DFT results

When a two-dimensional crystal of SnPtSe4 (biaxially strained in plane by +3%) is calculated with PBE, the E_vac − E_VBM is 5.7 eV.

When a two-dimensional crystal of germanium monosulfide (+1.6% in-plane uniaxial strain perpendicular to the shortest lattice vector) is calculated with PBEsol, the cell parameter a is 3.714 Å, the mean distance to the closest neighbouring atom is 2.378 Å, the separation of the outermost nuclei along the surface normal is 2.428 Å, the smallest first-neighbour distance of germanium is 2.378 Å, the longest center-to-vertex distance in the Ge coordination polyhedron is 2.497 Å and the in-plane strain perpendicular to the loading direction is -0.815 %.

We ran PBE on NbMo (R-3m, No. 166) (at the lattice parameters of WMo) and found that its mean distance to the closest neighbouring atom is 2.727 Å and its average of the 12 shortest interatomic distances from the Nb site is 2.863 Å.

We ran PBE+D3(BJ) on spinel germanium nitride (biaxial ε_∥ = -1.5%, (001) plane) and found that its mean atomic volume is 10 A^3/atom.

We ran LDA on ZnAl (R-3m, No. 166) and found that its near-Fermi-level density of states (DOS, window half-width ≈ 0.2 eV) is 0.294 states/eV per atom and its mean Fermi velocity ⟨v_F⟩ is 14.54 10⁵ m/s.

When HgZnSe2 (P3m1) (-1.6% biaxial strain in the (10-10) plane) is calculated with TPSS, the strain energy E_s is 4.420 meV/atom and the average in-plane stress (tensile positive) is -1.226 GPa.

When a two-dimensional crystal of vanadium diselenide is calculated with PBEsol, the average in-plane Young's modulus of the sheet is 82.09 N/m and the highest spin moment of any atom is 0.913 μ_B.

When IrCu2Al3 (Cmmm) is calculated with PBEsol, the near-Fermi-level density of states (DOS, window half-width ≈ 0.2 eV) is 0.249 states/eV per atom.

We ran LAK on Ta2MnFe (P4/mmm, No. 123) (remark: doubtful) and found that its mean Fermi velocity ⟨v_F⟩ is 3.817 10⁵ m/s.

When GaAlAsSb (P3m1, No. 156) (at p = 4 GPa) is calculated with PBEsol, the mean atomic volume is 24 A^3/atom.

We ran PET-OMat-S (machine-learned potential) on D022 tantalum trialuminide (I4/mmm, No. 139) (uniaxial strain ∥ [110]: +2%, transverse dimensions constant) and found that its strain energy E_s is 5.229 meV/atom and its longitudinal stress in uniaxial tension (+) or compression (−) is 5.146 GPa.

When MgCdZnO3 (P3m1, No. 156) is calculated with PBEsol, the ΔH_f is -1.7 eV atom⁻¹.

We ran SCAN on La2TiRuO6 (P4/mmm, No. 123) (at p = 2 GPa) and found that its theoretical VBM–CBM gap is 0.0 eV.

When ZrGeSi2O8 (P3) is calculated with GLLB-SC, the effective mass of electrons is 0.80 mₑ.

When Zr3Zn (Pmm2, No. 25) is calculated with revTPSS (remark: doubtful), the mean Fermi velocity ⟨v_F⟩ is 2.312 10⁵ m/s.

When Ti2IrCu (P4/mmm) (on the lattice of Ti2CoCu) is calculated with PBEsol, the mean distance to the closest neighbouring atom is 2.575 Å and the average of the 8 shortest interatomic distances from the Ir site is 2.620 Å.

We ran PBE+U on fresnoite K2V3O8 and found that its net spin moment is 0.1 μB per atom.

We ran PBE on Nb2VW3 (Cmmm) and found that its mean atomic volume is 16 A^3/atom.

When cubic lithium bismuthide (biaxial ε_∥ = -1.2%, (001) plane) is calculated with PBE, the effective mass of electrons is 0.35 mₑ.

We ran LDA on Mo4SSeTe6 (P3m1) (+1.6% biaxial strain in the (0001) plane, other dimensions held) and found that its strain energy E_s is 5.906 meV/atom and its average in-plane stress (tensile positive) is 2.852 GPa.

We ran AM05 on Pb3SnTe4 (P4/mmm) (+1.2% biaxial strain in the (001) plane) and found that its effective mass of electrons is 0.12 mₑ.

When fcc cobalt is calculated with LDA, the mean atomic volume is 10 A^3/atom. Experimentally, it has a volume of 11.13 Å³/atom (291 K, diffraction).

When Be3HgO4 (I-42m, No. 121) is calculated with MACE-MPA-0 (machine-learned potential), the ΔH_f is -2.0 eV atom⁻¹.

When manganese phosphorus trisulfide (C2/m, No. 12) (biaxial ε_∥ = -0.5%, (001) plane) is calculated with rev-vdW-DF2, the theoretical VBM–CBM gap is 0.9 eV. In the lab, unstrained MnPS3 (C2/m) shows an optical gap of 2.94 eV (with localised transitions between d levels at lower energies, at 5 K).

When SrHgO2 (Pnma, No. 62) is calculated with r2SCAN+D4 (remark: doubtful: it includes the strain energy of another functional's geometry), the ΔH_f is -1.8 eV atom⁻¹.

When CrHg6 (Fm-3m) is calculated with PET-OMat-S (machine-learned potential), the mean atomic volume is 25 A^3/atom.

When SnSi5C2 (Cm, No. 8) (biaxial ε_∥ = -1.5%, (001) plane) is calculated with GFN1-xTB (tight binding), the mean atomic volume is 17 A^3/atom.

We ran PBEsol on Cu2SSe (P3m1) (-3% biaxial strain in the (100) plane, other dimensions held) and found that its near-Fermi-level density of states (DOS, window half-width ≈ 0.4 eV) is 0.330 states/eV per atom, its strain energy E_s is 19.56 meV/atom and its average in-plane stress (tensile positive) is -6.193 GPa.

We ran HSE06 on a sheet of WMoTe4 (-1.6% biaxial strain in its plane) and found that its E_vac − E_VBM is 5.0 eV.

We ran optB88-vdW on MgZnO2 (Pmc21, No. 26) (remark: doubtful: it includes the strain energy of another functional's geometry) and found that its E − E(P3m1 ordering) is -2.027 meV/atom.

We ran PBEsol on MgCdSSe (P3m1) (+3.6% uniaxial strain along [11-20]) (remark: without LO-TO splitting) and found that its top zone-centre optical mode is 327 1/cm.

When B2AsSb (P3m1, No. 156) (biaxial ε_∥ = -2.4%, (0001) plane) is calculated with PBE, the theoretical E_g^dir is 1.486 eV.